Computed values

According to HSE06, bismuth indium gallium sulfide (BiIn₂GaS₆) (P2₁/m) has a theoretical least direct gap of 2.76 eV.
According to PET-MAD, by classical dynamics, tantalum silicide (TaSi) (Immm) (temperature: 1600) has a mean linear thermal expansion from 300 K to 1600 K in dynamics under a universal potential of 6.5 10⁻⁶/K.
When MgSiP2 (I-42d) is measured, the band gap is 2.34 eV (chalcopyrite, UV-vis-NIR transmittance). At the G0W0 from r2SCAN level, chalcopyrite MgSiP2 (I-42d) (start: r²SCAN) shows a least direct gap by G0W0 from r2SCAN of 2.34 eV and an excess of the least direct gap over the band gap by G0W0 from r2SCAN of 0.00 eV.
At the r²SCAN level, Hf₄GeSb₇ (Pm) shows a density of 9.82 g/cm³, an energy above competing phases of 6 meV/atom, a cohesive energy of 4.40 eV/atom and a states at Fermi level of 0.29 per eV per atom.